Formula & Space group & System & Method & V/N [Å3/atom] & experimental value \\
\hline
rock salt magnesia & - & -1.5% uniaxial strain along [110] & PW91 & 9.7 & unstrained MgO (Fm-3m): volume = 9.34 Å³/atom (296 K, diffraction) \\
titanium monoaluminide (TiAl) & P$\bar{6}$m2 & +1% biaxial strain in the (0001) plane & PET-OMat-S (machine-learned potential) & 16.9 & - \\
BST 50/50 (BaSrTi$_2$O$_6$) & Fm$\bar{3}$m & +1.6% uniaxial strain along [001] & rigid-ion Morse (force field) & 12.5 & - \\
L10 NiCu & P4/mmm & - & PET-OMat-S (machine-learned potential) & 11.2 & - \\